DFT results

With BEEF-vdW, we obtain for phosphorus pentaiodide [P4/nmm] (at 2 GPa) a volume per atom of 37.9 Å^3/atom.

Calculations on TiCr₅Tl₂ [P-4m2] with OFR2 yield a volume per atom of 14.4 Å^3/atom.

With HSE, we obtain for CaEuFe4Si4 [Cmmm] (-2% biaxial strain in the (010) plane) (remark: doubtful) a volume per atom of 16.7 Å^3/atom.

Measurements on Nb2Se3 (P21/m) find a volume of 20.02 Å³/atom (diffraction). With PBEsol+D3(BJ)-ATM, we obtain for Nb₂Se₃ [P2₁/m] a volume per atom of 18.8 Å^3/atom.

In the lab, RhSn (P213) shows a volume of 16.92 Å³/atom (diffraction). Calculations on RhSn [R-3m] with BEEF-vdW yield a volume per atom of 18.6 Å^3/atom.

Calculations on Ti₂Ag₅ [I4/mmm] (-0.75% uniaxial strain along [100]) with PET-OMat-S (machine-learned potential) yield a volume per atom of 17.6 Å^3/atom.

Experiment gives C12H4I4O2S4 (P-1) at ambient pressure a volume of 17.76 Å³/atom (300 K, diffraction). With optPBE-vdW, we obtain for C₁₂H₄I₄O₂S₄ [P-1] (at 1.5 GPa) a volume per atom of 16.1 Å^3/atom.

With rev-vdW-DF2, we obtain for TaSiC2 [R3m] a volume per atom of 12.7 Å^3/atom.

With MS-PBEl, we obtain for zirconium disulfide [Fd-3m] a volume per atom of 24.4 Å^3/atom.

Calculations on Ga₆AlN₂As₅ [Cm] (-1.2% uniaxial strain along [010]) with GGA-PBEsol yield a volume per atom of 18.7 Å^3/atom.

Calculations on LiMgPdSn-type MnFeCoGa (-0.75% biaxial strain in the (001) plane) with MACE-MPA-0 (machine-learned potential) yield a volume per atom of 11.8 Å^3/atom.

Calculations on ScGa₃N₂As₂ [Cm] (at 3 GPa) with r²SCAN yield a volume per atom of 16.7 Å^3/atom.